C12H12N4O8P2Zn2 (P21/c): theory against experiment

Volume. Calculations give 9.64 Å³/atom with r2SCAN+rVV10. In the lab it is 10.00 Å³/atom (100 K, diffraction).